DFT results

| Formula | Symmetry | System | Functional | Remark | Result | measured |
|---|---|---|---|---|---|---|
| orthorhombic CuTe | - | - | r²SCAN+D3(BJ) | - | volume 22.4 A^3/atom | volume = 22.45 Å³/atom (diffraction) |
| KLi3AgNBr2 | R3m | - | DFT-PBEsol | doubtful: the cell and its end members may not have kept one structure | ΔH_mix relative to KLi₄NBr₂ (R3̄m) and KAg₄NBr₂ (R3̄m) -50.9 meV per atom | - |
| Zn₂HgCd₃Se₆ | No. 156 | constrained to the Cd₃HgZn₂S₆ lattice | LC-ωPBE | - | theoretical direct gap Eg,dir 6.177 eV | - |
| Ga2Al3O8 | C2/m | - | DFT-HSE06 | - | formation energy per atom -2.41 eV atom⁻¹ | - |
| PbSn₂Ta₉ | No. 12 | (100) plane strained biaxially by -1.2% | HSE03+SOC | - | volume 18.5 A^3/atom | - |
| SnSr₂O₃Se | No. 40 | - | evGW0@r²SCAN | - | theoretical direct gap Eg,dir 4.205 eV | - |
| ordered Cd₀.₅Hg₀.₂₅Zn₀.₂₅Te | No. 8 | - | DFT-PBEsol | - | electron band mass 0.03 m0 | - |
| VTi₂CN₂ | No. 8 | - | DFT-PBEsol | without LO-TO splitting | maximum zone-center phonon frequency (no LO-TO splitting) 641 cm^-1 | - |
| ordered InGaS₂.₅Se₀.₅ | No. 5 | uniaxially strained by -4.5% along [100] | DFT-HSE06 | without LO-TO splitting | maximum zone-center phonon frequency (no LO-TO splitting) 371 cm^-1 | - |
| SnMnNa₂S₄ | No. 82 | (001) plane strained biaxially by +3% | DFT-HSE06 | - | cell parameter a 6.566 Å; unit cell dimension c 9.584 Å; ρ 2.796 g cm⁻³; average distance from each atom to its closest neighbor 2.513 Å; d_min(Sn–first shell) 2.400 Å; longest Sn bond length in the first coordination shell 2.400 Å | - |
| BiSbTe₂Br₂ | No. 6 | - | rVV10 | - | bulk modulus B0 26 GPa | - |
| GaAl₂CuLa | No. 107 | (001) plane strained biaxially by -1.5% | MACE-MPA-0 (machine-learned potential) | - | volume 19.2 A^3/atom | - |